Computed values

SevenNet-0 (machine-learned potential) run on Mn8CoNi3Al4 (space group #215), +1.6% uniaxial strain along [110] finished: volume = 12.1 Å³ per atom
r2SCAN run on TaSi5CGe5 (space group P3m1) finished: volume = 19.9 Å³ per atom
HSE06 run on Hf4Ru3Zn (space group #123), at 8 GPa finished: volume = 16.5 Å³ per atom
MACE-MPA-0 (machine-learned potential) run on Ta2SnO6 (space group C2/m) finished: volume = 15.0 Å³ per atom; vs observed: Ta2SnO6 (Cc): volume 12.85 Å³/atom (diffraction)
r2SCAN run on Mg6SnAl (space group #123) finished: volume = 21.3 Å³ per atom
PBEsol run on GeSe (space group Pm-3m) finished: volume = 19.6 Å³ per atom; vs observed: GeSe (Pnma): volume 22.57 Å³/atom (diffraction)
MACE-MPA-0 (machine-learned potential) run on Ag4Sn3Se8 (space group R-3m) finished: volume = 25.6 Å³ per atom
PET-MAD-S 1.6+D3(BJ) (machine-learned potential) run on ordered GaI0.5Br0.5 (space group #12) finished: volume = 34.0 Å³ per atom
PET-MAD-S 1.6 (machine-learned potential) run on WAs2 (space group #12) finished: volume = 17.1 Å³ per atom
PBEsol run on Au5In (space group #10) finished: volume = 17.6 Å³ per atom
PET-OMAD-S (machine-learned potential) run on Hg2Mg2S3Te (space group Cm) finished: volume = 26.1 Å³ per atom
rigid-ion Morse (force field) run on Mg2GeO4 (space group #227), at 7.5 GPa finished: volume = 10.0 Å³ per atom; vs observed: Mg2GeO4 (Fd-3m) at ambient pressure: volume 10.01 Å³/atom (diffraction)
rev-vdW-DF2 run on In3GaTe4 (space group P3m1) finished: volume = 34.7 Å³ per atom
MACE-MPA-0 (machine-learned potential) run on V2Ni12Si7 (space group #147) finished: volume = 11.8 Å³ per atom
CHGNet 0.3.0+D3(BJ) (machine-learned potential) run on C18H14O2S2 (space group #2) finished: volume = 10.0 Å³ per atom; vs observed: volume 10.94 Å³/atom (293 K, diffraction)
PBEsol run on Co3Ni3Ru2 (space group #47) finished: volume = 11.0 Å³ per atom
MEAM (force field) run on VPt3 (space group #221), at 1.5 GPa finished: volume = 14.4 Å³ per atom; vs observed: VPt3 (Pm-3m) at ambient pressure: volume 14.59 Å³/atom (diffraction)
r2SCAN run on Ta5C4N (space group R-3m) finished: volume = 11.0 Å³ per atom
LDA run on BaAgIn6 (space group P4/mmm) finished: volume = 26.1 Å³ per atom
PBEsol run on PdNi6Co3Sn2 (space group #164) finished: volume = 12.3 Å³ per atom
PBEsol run on CdZnO2 (space group P3m1) finished: volume = 13.9 Å³ per atom
LDA run on Ga6P2AsSb3 (space group #156), +2% biaxial strain in the (0001) plane finished: volume = 24.9 Å³ per atom
PBEsol run on Hg6ZnCd5Se4Te8 (space group Fmm2) finished: volume = 31.8 Å³ per atom
r²SCAN+D3(BJ) run on C34H54S2 (space group P-1) (remark: doubtful: the cell isn't fully relaxed) finished: volume = 8.1 Å³ per atom; vs observed: volume 8.61 Å³/atom (200 K, diffraction)
PBEsol run on In4Al2P3Sb2As (space group R3), -2.25% biaxial strain in the (10-10) plane finished: volume = 26.1 Å³ per atom
LDA run on BeCd3TeSe3 (space group #160) finished: volume = 25.3 Å³ per atom
LDA+U run on SnHfO4 (space group Cc) (remark: doubtful: it relaxed to a cell whose proportions differ from the given one's by over 8%) finished: volume = 24.3 Å³ per atom
EAM (force field) run on Ti2FeNi9 (space group P4/mmm) finished: volume = 11.8 Å³ per atom
r²SCAN+rVV10 run on C20H20F6O4PS12 (space group P-1), at 6 GPa finished: volume = 9.4 Å³ per atom; vs observed: C20H20F6O4PS12 (P-1) at ambient pressure: volume 12.20 Å³/atom (293 K, diffraction)
r2SCAN run on HfMnCoRh (space group #216) finished: volume = 14.9 Å³ per atom
r²SCAN+rVV10 run on C10H7F2N3O (space group #2), at 1 GPa finished: volume = 9.2 Å³ per atom; vs observed: C10H7F2N3O (P-1) at ambient pressure: volume 10.66 Å³/atom (294 K, diffraction)
PBEsol run on BaYCo2O5 (space group P4/mmm), no spin finished: volume = 11.6 Å³ per atom; vs observed: BaYCo2O5 (P4/mmm): volume 12.61 Å³/atom (diffraction)